DFT results

r²SCAN-L run on HgF2 [Fm-3m] finished: atomic volume = 14.5 Å3/atom [measured: volume = 14.17 Å³/atom (diffraction)]
HSE06+D3 run on defect chalcopyrite CdIn2Te4 [I-4] finished: atomic volume = 33.5 Å3/atom [measured: volume = 34.10 Å³/atom (diffraction)]
DFT (PBE) run on orthorhombic Pd₂Al [No. 62] finished: atomic volume = 14.7 Å3/atom
MACE-MPA-0 (a learned potential that was trained on PBE), at its own relaxed structure and not DFT's run on cotunnite-type PbBr2 [Pnma] finished: atomic volume = 40.3 Å3/atom [measured: volume = 30.34 Å³/atom (diffraction)]
r²SCAN, at 300 K with vibrations run on rock-salt ZrC [Fm-3m] finished: atomic volume = 13.2 Å3/atom [measured: volume = 12.98 Å³/atom (298 K, diffraction)]
r²SCAN+rVV10 run on hexagonal RbSc(SeO₃)₂ [No. 186] finished: atomic volume = 16.2 Å3/atom [measured: volume = 16.57 Å³/atom (298 K, diffraction)]
DFT (PBEsol) run on zinc-blende beryllium selenide finished: atomic volume = 16.9 Å3/atom
OFR2 run on hcp technetium finished: atomic volume = 14.1 Å3/atom [measured: volume = 14.30 Å³/atom (diffraction)]
rev-vdW-DF2 run on monoclinic lithium carbonate finished: atomic volume = 9.8 Å3/atom [measured: volume = 9.74 Å³/atom (diffraction)]
B3LYP run on rock-salt NaBr [Fm-3m] finished: atomic volume = 27.7 Å3/atom [measured: volume = 26.65 Å³/atom (305 K, diffraction)]
r²SCANh run on hexagonal Ti₂Ga [No. 194] finished: atomic volume = 16.2 Å3/atom [measured: volume = 16.15 Å³/atom (diffraction)]
HSE06+D3 run on face-centered cubic platinum finished: atomic volume = 14.6 Å3/atom [measured: volume = 15.08 Å³/atom (diffraction)]
revPBE+D3 run on Pd2ZrSn [Fm-3m] finished: atomic volume = 17.3 Å3/atom
BLYP run on orthorhombic Ga₂Sn₂S₅ [No. 33] finished: atomic volume = 27.8 Å3/atom [measured: volume = 23.33 Å³/atom (diffraction)]
r²SCAN+D3 run on trigonal ZrSeS [No. 156] finished: atomic volume = 24.1 Å3/atom
HSE06 hybrid DFT run on filled skutterudite CeFe₄P₁₂ finished: atomic volume = 13.6 Å3/atom